Formula, Symmetry, Case, Theory, Remark, Result, measured
infinite-layer LaNiO₂, -, -, HSE06 hybrid DFT, -, spin moment per Ni atom 1.11 μ_B, -
B2 Ba1 Cu1 O5, "C2, No. 5", -, revPBE, -, optical dielectric constant 3.87, -
BaNd2ZnO5, I4/mcm, -, DFT-LDA, -, optical dielectric constant 4.87, -
S3 Th2, "Pnma, No. 62", -, rev-vdW-DF2, -, lattice parameter along the a axis 10.856 Å; unit cell dimension b 3.921 Å; c-axis length 10.821 Å, "a = 10.99, b = 3.96, c = 10.85 Å (diffraction, on the paper's own axes)"
1T-ZrSe₂, "P3̄m1, No. 164", -, r2SCAN meta-GGA, -, mean atomic volume 27 A^3/atom, -
zinc-blende MnS, -, -, r2SCANh, in its own antiferromagnetic order, net spin moment 0.0 μB/atom, -
Cu2 O2 Pb1, "C2/c, No. 15", -, HSEsol, -, mean atomic volume 15 A^3/atom, volume 15.08 Å³/atom (diffraction)
klockmannite CuSe, "P6₃/mmc, No. 194", -, "PET-OMATPES (a learned potential that was trained on r2SCAN), at its own relaxed structure and not DFT's", -, mean atomic volume 20 A^3/atom, volume 19.31 Å³/atom (diffraction)
Ga1 Gd4 S9 Sb1, "Aea2, No. 41", -, DFT (PBEsol), -, calculated energy band gap 1.6 eV, band gap 2.41 eV (orthorhombic)
tetragonal scheelite BiVO₄, -, -, DFT-LDA, -, static dielectric constant κ 43, "BiVO4 (C2/c): static permittivity 68 (polycrystal, microwave measurement at 5 GHz)"
Yb₂CdS₄ thiospinel, -, -, DFT-LDA, -, spin moment per Yb atom 0.33 μ_B, -
Au2 V1, "Cmcm, No. 63", -, vdW-DF-cx, -, formation energy per atom 0.0 eV atom⁻¹, -
rock-salt TmTe, -, 4f electrons treated as valence, DFT (PBEsol), -, calculated energy band gap 0.0 eV, band gap 0.35 eV
antifluorite K₂Te, -, -, BLYP, -, mean atomic volume 49 A^3/atom, volume 45.15 Å³/atom (diffraction)
SrFe12O19, P63/mmc, -, r2SCAN meta-GGA, -, E_coh 5.28 eV atom⁻¹, -
D03 Fe₃Ga, "Fm3̄m, No. 225", -, BEEF-vdW, -, formation energy per atom -0.1 eV atom⁻¹, -
spinel ZnGa₂O₄, -, using the r²SCAN-relaxed structure, evGW0, -, calculated energy band gap 5.3 eV, -
Bi1 Cs1 Ge1 S4, "P2₁/c, No. 14", -, BLYP, -, formation energy per atom -0.7 eV atom⁻¹, -
B1 LiH, -, -, RPBE, -, vL 10.5 km/s; transverse elastic wave velocity 7.06 km/s; θ_Debye 1123 K, "longitudinal speed of sound 10.67 km/s (polycrystal, 298 K, 6Li isotope, ultrasound), transverse speed of sound 6.75 km/s (polycrystal, 298 K, 7Li isotope, ultrasound), Debye temperature 1135 K (from elastic constants, from ultrasonic elastic constants)"
CsCl-type ScPd, -, -, "PET-MAD (a learned potential that was trained on r2SCAN), at its own relaxed structure and not DFT's", -, formation energy per atom -0.9 eV atom⁻¹, "formation enthalpy -178.6 kJ/mol (powder, direct synthesis calorimetry)"
MnSiO₃ clinopyroxene, -, -, B3LYP, -, calculated energy band gap 4.5 eV, -
B2 Cu1 O4, "I4̄2d, No. 122", -, B3LYP, -, mean atomic volume 9 A^3/atom, volume 8.90 Å³/atom (diffraction)
Ca3WO6, P21/c, -, PBE+U, -, calculated energy band gap 3.4 eV, "band gap 3.6 eV (powder, diffuse reflectance)"
beta-Cs₂SO₄, -, -, optB88-vdW, -, formation energy per atom -2.0 eV atom⁻¹, formation enthalpy -339.38 kcal/mol (298 K)